{"formula": "CuAu-type InGaP2", "xc": "PBE", "calculated band gap [eV]": 0.75, "experiment": "InGaP2 (alloy, F-43m): band gap = 1.9 eV (295 K)"}
{"formula": "rhombohedral BaTiO3", "case": "+2.4% biaxial strain in (0001), no Poisson relaxation", "xc": "LDA", "calculated band gap [eV]": 2.37, "experiment": "unstrained BaTiO3 (P4mm): band gap = 3.23 eV"}
{"formula": "TaNbO5", "sg": "Pm", "case": "+3% biaxial strain in (001), no Poisson relaxation", "xc": "HSE06@PBE", "calculated band gap [eV]": 3.34}
{"formula": "W", "sg": "Im-3m", "case": "-2% (001) biaxial strain", "xc": "PBE", "calculated band gap [eV]": 0.00, "experiment": "unstrained W (Im-3m): band gap = 0 eV (a metal, no gap)"}
{"formula": "AuSn8Sb", "sg": "C222", "case": "-1.5% (001) biaxial strain", "xc": "PBEsol", "calculated band gap [eV]": 0.00}
{"formula": "Mn3Ag2Cu5", "sg": "P4/mmm", "case": "cell parameters taken from Mn3Ag2Zn5", "xc": "PBEsol", "calculated band gap [eV]": 0.00}
{"formula": "CdZnSn2O6", "sg": "R3", "case": "cell parameters taken from CdZnGe2O6", "xc": "HSE06@PBE", "calculated band gap [eV]": 3.76}
{"formula": "rock-salt PbSe", "sg": "Fm-3m", "xc": "GW (G0W0@LDA)", "calculated band gap [eV]": 0.29, "experiment": "band gap = 0.26 eV (rocksalt, direct)"}
{"formula": "ZrSiO4", "sg": "P-3m1", "xc": "PBE0", "calculated band gap [eV]": 6.22, "experiment": "ZrSiO4 (I41/amd): band gap = 7.1 eV (estimate from synchrotron-excited luminescence spectra)"}
{"formula": "Sn2PtSSe5", "case": "2D sheet, ε_biax = +1.5% in plane", "xc": "PBE0@PBE", "calculated band gap [eV]": 2.43}
{"formula": "Ga2AlInSe6", "sg": "Cm", "xc": "PBE+D3", "calculated band gap [eV]": 0.46}
{"formula": "TiO2", "sg": "Fd-3m", "xc": "PBE+D2", "calculated band gap [eV]": 3.30, "experiment": "TiO2 (TiO2(B)): band gap = 3.0 eV (n-type)"}
{"formula": "Al8P3As5", "sg": "Pm", "case": "uniaxially strained by -3.6% along [001]", "xc": "HSE06@PBE", "calculated band gap [eV]": 1.72}
{"formula": "TiSi2O6", "sg": "C2", "case": "+1% biaxial strain in (100), no Poisson relaxation", "xc": "HSE06", "calculated band gap [eV]": 5.99}
{"formula": "TiWCu2", "sg": "Pmm2", "xc": "SCAN", "calculated band gap [eV]": 0.00}
{"formula": "In4YSb3N8", "sg": "P3m1", "xc": "HSE06", "calculated band gap [eV]": 0.00}
{"formula": "TaNb2N3", "sg": "Immm", "case": "6 GPa", "xc": "r2SCAN", "calculated band gap [eV]": 0.00}
{"formula": "In3GaTeSe3", "sg": "P3m1", "case": "[0001] axis strained by +2%, remaining dimensions unchanged", "xc": "HSE06@PBE", "calculated band gap [eV]": 1.03}
{"formula": "L12 LiAl3", "case": "[111] axis strained by +1.5%, remaining dimensions unchanged", "xc": "PBE", "calculated band gap [eV]": 0.00}
{"formula": "ferroselite (FeSe2)", "xc": "PBEsol", "calculated band gap [eV]": 0.32, "experiment": "band gap = 0.9 eV"}
{"formula": "Ru4N3", "sg": "I4/mmm", "xc": "PBEsol", "calculated band gap [eV]": 0.00}
{"formula": "cubic GaSb", "xc": "PBEsol", "remark": "doubtful: so small a gap may close between the k-points", "calculated band gap [eV]": 0.06, "experiment": "band gap = 0.68 eV (zinc-blende, direct)"}
{"formula": "Y2Al5In", "sg": "I4/mmm", "xc": "LDA", "calculated band gap [eV]": 0.00}
{"formula": "RbAgF3", "sg": "Pm-3m", "case": "started as Cmmm", "xc": "WC", "calculated band gap [eV]": 0.00}
{"formula": "YbSe", "sg": "Fm-3m", "case": "cell parameters taken from YbS", "xc": "PBE+D3(BJ)-ATM", "calculated band gap [eV]": 0.00, "experiment": "unstrained YbSe (Fm-3m): band gap = 1.35 eV (lower end of a quoted experimental range)"}
{"formula": "Ba2ZrTiSe6", "sg": "P-3m1", "case": "3 GPa", "xc": "RPBE", "calculated band gap [eV]": 0.00}
{"formula": "B2 RuAl", "case": "+0.75% (111) biaxial strain", "xc": "PBEsol", "calculated band gap [eV]": 0.00, "experiment": "unstrained RuAl (Pm-3m): band gap = 0 eV (metallic, no gap)"}
{"formula": "HfSSe", "sg": "P2/m", "case": "+2.25% (100) biaxial strain", "xc": "HSE06", "calculated band gap [eV]": 1.26}
{"formula": "NiAs-type MgTe", "sg": "P63/mmc", "case": "+2% biaxial strain in the (10-10) plane", "xc": "r2SCAN", "calculated band gap [eV]": 1.35, "experiment": "unstrained MgTe (phase not stated): band gap = 3.6 eV"}
{"formula": "ReMoN2O2", "sg": "Pc", "case": "6 GPa", "xc": "LDA", "calculated band gap [eV]": 0.00}
{"formula": "WMoGeSi3", "sg": "Cm", "xc": "PW91", "calculated band gap [eV]": 0.00}
{"formula": "Mg3H4Se5", "sg": "P-3m1", "case": "at 4 GPa", "xc": "HSE06", "calculated band gap [eV]": 3.24}